Task: estimate the HSE06@PBE result for the (010) face of monoclinic ordered Sn0.5Ge0.5O2 (P21/c) (9.4 Å film).
Answer: EA 6.32 eV

Q: What does PET-OMat-S (machine-learned potential) give for the (110) face of tetragonal CeAlSi (I41md) (4.4 Å film)?
A: The surface formation energy is 0.94 J m-2.

Task: estimate the PET-MAD-S 1.6 (machine-learned potential) result for W6Mo (C2/m).
Answer: Hill-averaged shear modulus G_H 120.9 GPa, aggregate Young's modulus Y (VRH) 308.3 GPa, Poisson's ratio (Voigt–Reuss–Hill average) 0.275, longitudinal acoustic velocity (polycrystalline average) 4.666 km s⁻¹, transverse wave speed c_T in a polycrystalline solid 2.600 km s⁻¹ and elastic Debye temperature θ_D 342.8 K

Q: What does PBE give for W_Mo in scheelite-type strontium molybdate (1 in 4)?
A: The calculated widest band gap in the vicinity of the Fermi level is 3.762 eV and the calculated energy gap between occupied and unoccupied states is 3.762 eV.

Q: What does r²SCAN give for a (110) film of CdO (about 9 Å thick)?
A: The EA is 5.13 eV.

Q: What does r²SCAN give for Cs_Ba in tetragonal Ba2ZrRuO6 (P4/mmm) (1 in 8) (remark: doubtful)?
A: The net μ_spin per cell is 10.04 μB.

Task: estimate the PBE0@PBE result for the (010) face of demicheleite-(I) (bismuth sulfoiodide) (8.4 Å film).
Answer: calculated smallest direct gap 3.771 eV
As measured, bulk BiSI (Pnma) has a smallest direct gap of 1.63 eV (room-temperature photoluminescence peak).

Q: What does PW91 give for the (11-20) face of trigonal ordered Sc0.5Ga0.5N (P3m1) (10.1 Å film)?
A: The calculated smallest direct gap is 1.970 eV.

Task: estimate the PBE+D3(BJ) result for V_Al^{0} (site 3 of 4) in rhombohedral ordered In0.5Al0.5P (R3m) (48-atom cell) (remark: doubtful: the moment doesn't fit the electron count, so bands are partly filled on this k-mesh).
Answer: net μ_spin per cell 2.209 μB and largest single-site spin moment (m_max) 0.251 μB

Task: estimate the MACE-MPA-0 (machine-learned potential) result for trigonal In4Al3GaP8 (P3m1).
Answer: K_0 78 GPa

Task: estimate the r²SCAN result for rhombohedral Sc2InGaO6 (R3).
Answer: ΔE_f -2.89 eV per atom

Task: estimate the PET-OMat-S (machine-learned potential) result for V_La^{0} (site 2 of 2) in C-type lanthanum oxide (40-atom cell, La-rich).
Answer: E_f 12.49 eV